| formula | space group | system | observed | theory | remark | volume per atom [Å^3/atom] |
|---|---|---|---|---|---|---|
| Li2CaMgCl6 | R3 | - | - | PBEsol+D3(BJ) | - | 20 |
| SnO (stannous oxide) | Pmn2$_1$, no. 31 | - | SnO (P4/nmm): volume = 17.46 Å³/atom (diffraction) | optB88-vdW | doubtful: it relaxed to a cell whose proportions differ from the given one's by over 8% | 19 |
| MgRuAl | Amm2, no. 38 | - | - | vdW-DF-cx | - | 15 |
| ordered Cd$_{0.6}$Zn$_{0.4}$Se$_{0.6}$Te$_{0.4}$ | R3m, no. 160 | under 4 GPa | - | MACE-MPA-0 (machine-learned potential) | - | 22 |
| ReNiSn | P-43m | - | - | SevenNet-0 (machine-learned potential) | - | 17 |
| CoRhCl$_6$ | R$\bar{3}$, no. 148 | under 6 GPa | - | MACE-MPA-0 (machine-learned potential) | - | 18 |
| cubic ScPb2TaO6 | Fm-3m | - | - | TPSS | - | 14 |
| stannite-type Cu$_2$HgGeS$_4$ | - | +1% strain applied along the [100] axis | unstrained Cu2HgGeS4 (I-42m): volume = 19.84 Å³/atom (diffraction) | PET-MAD-S 1.6 (machine-learned potential) | - | 20 |